{"formula": "Pu2Pt2Ge", "sg": "P4/mbm", "xc": "DFT (PBEsol)", "remark": "not the ground state", "formation energy [eV per atom]": -0.8}
{"formula": "YNbSe4", "sg": "I41/a", "case": "at 4 GPa", "xc": "HSE12s", "calculated band gap [eV]": 1.0}
{"formula": "nickel oxide (NiO)", "sg": "R-3m", "observed": "band gap = 3.5 eV (4 K, optical reflectivity)", "xc": "HSE06 hybrid DFT", "calculated band gap [eV]": 4.6}
{"formula": "TiV2Cr", "sg": "Fm-3m", "xc": "MACE-MPA-0 (machine-learned potential)", "elastic constant C11 [GPa]": 241.2, "elastic constant C12 [GPa]": 118.2, "elastic constant C44 [GPa]": -12.86}
{"formula": "IrPd3", "sg": "Pm-3m", "xc": "SOGGA", "calculated band gap [eV]": 0.0}
{"formula": "BaAl4S7", "sg": "C2/c", "xc": "r2SCAN meta-GGA", "formation energy [eV per atom]": -1.5}
{"formula": "A15 V3Au", "case": "-0.75% (111) biaxial strain", "observed": "unstrained V3Au (Pm-3m): volume = 15.57 Å³/atom (diffraction)", "xc": "DFT (PBEsol)", "volume [Å³ per atom]": 14}
{"formula": "Ag2As2S7", "sg": "C2/m", "xc": "DFT (PBEsol)", "volume [Å³ per atom]": 23}